DFT results

Crystal, Symmetry, Case, Theory, Remark, Highest-frequency Γ mode without LO–TO splitting [cm-1], lab value
ZrS2 (zirconium disulfide), "R-3m, rhombohedral", -, r2SCAN+D3(BJ), without LO-TO splitting, 326, ZrS2 (P-3m1): highest zone-centre phonon 335 cm⁻¹ (Raman at room temperature)
intermetallic HfTiPd2W2, "Imm2, orthorhombic", -, PET-OMat-S (machine-learned potential), without LO-TO splitting, 282, -
intermetallic TaIr5, "Cmmm, orthorhombic", -, DFT-HSE06, without LO-TO splitting, 219, -
Cs2LiInF6 (cesium lithium indium fluoride), "P-3m1, trigonal", shear strain of +2.25% between the [11-20] and [0001] directions, DFT-r2SCAN, without LO-TO splitting, 520, -
Fe2Co2Al, R-3m, -, PET-OMat-S (machine-learned potential), without LO-TO splitting, 343, -
CaGe3S4, "Pm, monoclinic", "(010) biaxial strain, ε = -1.2%", rVV10, without LO-TO splitting, 274, -
HgBr2, P3m1, on the lattice of CdBr2, r2SCAN+rVV10, without LO-TO splitting, 156, -
α-silicon nitride, "P31c, trigonal", shear strain of +2.25% between the [0001] and [11-20] directions, DFT-r2SCAN, without LO-TO splitting, 1038, "unstrained Si3N4 (P31c): highest zone-centre phonon 1034 cm⁻¹ (powder, Raman spectroscopy at room temperature)"